Computed values

Calculations on Sc3CoAg2 (P4/mmm) ((001) in-plane biaxial strain of +1.5%) with LAK yield an average DOS within approximately ±0.2 eV of the Fermi level of 0.580 states/eV per atom, an electron spin polarization in an energy window around E_F of 13.69 % and a largest local magnetic moment (spin contribution) of 1.489 Bohr magnetons. With HSE06, we obtain for CsKTeF6 (P312) an E_onset (α = 10 μm⁻¹) of 5.536 eV, a reflectance at 589 nm of 3.585 %, an index of refraction n for 589 nm light of 1.467, an extinction coefficient k at 589 nm of 0.000, an index of refraction n for 193 nm light of 0.902 and an extinction coefficient k at 193 nm of 1.269. With HSE06, we obtain for UAs (Pm-3m) an average DOS within approximately ±0.2 eV of the Fermi level of 0.492 states/eV per atom, an electron spin polarization in an energy window around E_F of 85.19 % and a largest local magnetic moment (spin contribution) of 2.536 Bohr magnetons. In experiments on UAs (Fm-3m), the ordered moment is 2.2 μB (for U). Calculations on C8H32B6CrO2 (P21/c) (pressurized to 1.5 GPa) with r²SCAN+SOC (remark: not the ground state; doubtful: the cells may be in different spin or electronic states, so their differences needn't come from the stated change) yield a largest local magnetic moment (spin contribution) of 3.579 Bohr magnetons and a largest absolute orbital contribution to an atom's magnetic moment of 0.017 Bohr magnetons. With PBEsol, we obtain for Cs2PdO2 (Immm) a Voigt–Reuss–Hill shear modulus of 24.86 GPa, a VRH Young's modulus of 65.29 GPa, a ν_H of 0.313, an aggregate compressional wave velocity V_P of 3.653 km/s and a transverse acoustic velocity v_T in polycrystalline form of 1.906 km/s. Calculations on HfVSn3S10 (P3m1) with HLE17 yield a total magnetic moment per atom of 0.1 Bohr magnetons per atom. With r2SCAN, we obtain for CaPb2Hf3O9 (Cmmm) (pressurized to 4.5 GPa) an atomic volume of 13 A^3/atom. With PBEsol, we obtain for W2Mo5 (I4/mmm) an elastic tensor component C33 of 510.5 GPa, an elastic tensor component C44 of 118.2 GPa, a ν_H of 0.301, an aggregate compressional wave velocity V_P of 6.018 km/s, a transverse acoustic velocity v_T in polycrystalline form of 3.211 km/s and an elastic Debye temperature θ_D of 429.0 K. Calculations on Fe2PtCu8 (C2/m) with EAM (force field) yield a Voigt–Reuss–Hill shear modulus of 47.38 GPa, a VRH Young's modulus of 123.8 GPa, a ν_H of 0.307, an aggregate compressional wave velocity V_P of 4.036 km/s, a transverse acoustic velocity v_T in polycrystalline form of 2.131 km/s and an elastic Debye temperature θ_D of 311.6 K. Calculations on BeCdGeO4 (I-4) with r2SCAN yield an average electron effective mass of 0.33 m0. Calculations on ordered Ga0.4Sc0.6N (C2/m) (at the lattice parameters of Ga2Al3N5) with PBEsol yield a calculated E_gap of 0.8 eV. Calculations on ordered Ag2Si0.5Ge0.5S3 (P1) (ε_[100] = +1%, uniaxial) with MACE-MPA-0 (machine-learned potential) yield an atomic volume of 22 A^3/atom.